Computed values

Task: estimate the HISS result for L12 VRh3 (uniaxial strain ∥ [001]: +2.4%, transverse dimensions constant).
Answer: theoretical electronic band gap 0.00 eV

Task: estimate the HISS result for Al6PSb5 (Pmm2).
Answer: theoretical electronic band gap 1.52 eV

Task: estimate the HSE result for chalcopyrite copper gallium selenide (I-42d) (biaxially strained by +1% in the (100) plane, cell otherwise fixed).
Answer: theoretical electronic band gap 1.28 eV
Experiment gives unstrained CuGaSe2 (chalcopyrite, I-42d) a band gap of 1.68 eV.

Task: estimate the r2SCAN+rVV10 result for FeC2N2S2 (C2/m) (uniaxial strain ∥ [100]: +1.5%, transverse dimensions constant) (remark: not the ground state).
Answer: theoretical electronic band gap 0.36 eV
In the lab, unstrained FeC2N2S2 (C2/m) shows a band gap of 3.2 eV (powder, diffuse reflectance).

Q: What does HSE12s+SOC give for Zr3Cu2 (I4/mmm)?
A: The theoretical electronic band gap is 0.00 eV.

Task: estimate the HSE result for In4GeBi2S (I-42m) (using the In4GeSb2S cell parameters).
Answer: theoretical electronic band gap 0.00 eV

Q: What does HISS give for Si2Se (Cmcm) (external pressure of 2 GPa) (remark: doubtful)?
A: The theoretical electronic band gap is 0.65 eV.

Task: estimate the HSE result for chalcopyrite copper gallium disulfide (I-42d).
Answer: theoretical electronic band gap 2.15 eV
Experimentally, it has a band gap of 2.5 eV (10 K, free-exciton photoluminescence).

Task: estimate the DFT-LDA result for TiSi2-type titanium digermanide (biaxial ε∥ = -2%, (100) plane).
Answer: theoretical electronic band gap 0.00 eV
In experiments on unstrained TiGe2 (Fddd), the band gap is 0 eV (metallic, no gap).

Task: estimate the HSE result for yttrium(III) sulfide (Y2S3) (P-3m1).
Answer: theoretical electronic band gap 2.64 eV
In the lab, Y2S3 (monoclinic, P21/m) shows a band gap of 2.58 eV.

Task: estimate the r²SCAN result for In4AlAs3Sb2 (R3m) (biaxial ε∥ = -1.5%, (0001) plane).
Answer: theoretical electronic band gap 0.00 eV

Q: What does DFT-LDA give for MoCo2 (Cmcm) (external pressure of 15 GPa)?
A: The theoretical electronic band gap is 0.00 eV.